Within HSE03, a film, in (010) orientation, of TiVO$_4$ (titanium vanadium oxide) (approximately 8 Å in thickness, {100}-oriented with respect to the parent tetragonal axes) is found to have a calculated band gap E$_g$ of 1.1 eV.

Within BEEF-vdW, Ni2Zn2Ge in P-3m1 is found to have a calculated band gap E$_g$ of 0.0 eV.

Within HSE06, the (100) surface of Nb2PdSi2 in P4/mbm (12.8 Å film) is found to have a calculated band gap E$_g$ of 0.0 eV.

Within r2SCAN, Cs$_4$PbGe$_3$Sb$_4$ in Cm is found to have a calculated band gap E$_g$ of 0.3 eV.

Within PBEsol, SrAl2S4 in I422 is found to have a calculated band gap E$_g$ of 3.7 eV.

The (11$\bar{2}$0) surface of intermetallic CaYPt$_4$In$_2$ in P$\bar{6}$m2 (11.3 Å thick) was studied in HSE12, where its calculated band gap E$_g$ equals 0.0 eV.

Within PBEsol, the (001) surface of intermetallic YRuSn$_2$ in Cmcm (3.7 Å thick) is found to have a calculated band gap E$_g$ of 0.0 eV.

Within HSE06, the (100) surface of intermetallic SrRhZn in P4/nmm (4.5 Å thick) is found to have a calculated band gap E$_g$ of 0.0 eV.

Mn4NiAuN2 in P-6m2 was studied in HSE06, where its calculated band gap E$_g$ equals 0.0 eV.

The (10-10) surface of LaPdAg2In4 in R-3m (4.0 Å film) was studied in HSE06, where its calculated band gap E$_g$ equals 0.0 eV.

The (001) surface of KHSeO$_3$ in P$\bar{1}$ (11.7 Å thick) was studied in PBEsol, where its calculated band gap E$_g$ equals 4.4 eV.

A film, in (11$\bar{2}$0) orientation, of MgLa$_2$HfO$_6$ (magnesium lanthanum hafnium oxide) (ca. 11 Å thick) was studied in r2SCAN, where its calculated band gap E$_g$ equals 4.3 eV.

PoHgSe$_2$ in C2/m was studied in HSE06+D3, where its calculated band gap E$_g$ equals 0.9 eV.

The (100) surface of ordered In$_{0.8}$Al$_{0.2}$Sb in I$\bar{4}$m2 (6.9 Å thick) was studied in LDA, where its calculated band gap E$_g$ equals 0.2 eV.

Within PBEsol, the (101) surface of intermetallic BaSr$_4$Ca in P4/mmm (13.3 Å thick) is found to have a calculated band gap E$_g$ of 0.0 eV.

Within HSE06, the (100) surface of ScTiP (scandium titanium phosphide) in P4/nmm (13.0 Å thick) is found to have a calculated band gap E$_g$ of 0.0 eV.

A sheet of GeBi2Se4 in R3m (1 layer) was studied in GW (G0W0 from r2SCAN), where its calculated band gap E$_g$ equals 0.6 eV.

The (001) surface of intermetallic Ta$_{10}$W in C2/m (18.5 Å thick) was studied in HSE06, where its calculated band gap E$_g$ equals 0.0 eV.

Within HSE06, Ga4B2P4SbAs in C222 is found to have a calculated band gap E$_g$ of 0.9 eV.

Within HSE06, a film, in (100) orientation, of intermetallic SrPd$_2$InSn (film thickness ~9 Å, plane indexed on the ordered lattice) is found to have a calculated band gap E$_g$ of 0.0 eV.

The (11-20) surface of PdNiF6 in R-3 (9.8 Å film) was studied in HISS, where its calculated band gap E$_g$ equals 3.9 eV.

The (100) surface of intermetallic SrScPt$_2$Zn in I$\bar{4}$m2 (10.4 Å thick) was studied in HSE06, where its calculated band gap E$_g$ equals 0.0 eV.

intermetallic Ta$_3$MnRu$_2$ in P4/mmm was studied in HSE06, where its calculated band gap E$_g$ equals 0.0 eV.

The (010) surface of CsZnAs (cesium zinc arsenide) in C2/m (4.2 Å thick) was studied in r2SCAN+SOC, where its calculated band gap E$_g$ equals 0.5 eV.

Within HSE06, the (100) surface of intermetallic LaAu$_2$Zn$_2$ in I4/mmm (6.1 Å thick) is found to have a calculated band gap E$_g$ of 0.0 eV.

Within WC, intermetallic BaPd$_5$Ga$_2$ in Immm is found to have a calculated band gap E$_g$ of 0.0 eV.

Within r2SCAN+rVV10, the (100) surface of intermetallic La$_2$Ni$_2$Ga in C2/c (13.6 Å thick) is found to have a calculated band gap E$_g$ of 0.0 eV.

Within PBEsol, a film, in (100) orientation, of AgBS$_2$ (slab thickness of about 13 Å, indexed in the ordered cell, S atoms nearest the surface replaced with Se) is found to have a calculated band gap E$_g$ of 1.3 eV.

Sc$_2$Rh$_4$ZnAgB in I4mm was studied in HSE06, where its calculated band gap E$_g$ equals 0.0 eV.

Experimentally, bulk SnO2 (P42/mnm) has a band gap of 3.6 eV (300 K, optical). The (101) surface of rutile SnO$_2$ (8.0 Å thick) was studied in HSE12, where its calculated band gap E$_g$ equals 2.7 eV.

Within PBEsol+D3(BJ), the (110) surface of Li$_2$CaBr$_4$ (lithium calcium bromide) in C2/m (4.0 Å thick) is found to have a calculated band gap E$_g$ of 4.3 eV.

The (010) surface of intermetallic Ta$_5$Co in Cmmm (19.9 Å thick) was studied in r2SCAN+rVV10, where its calculated band gap E$_g$ equals 0.0 eV.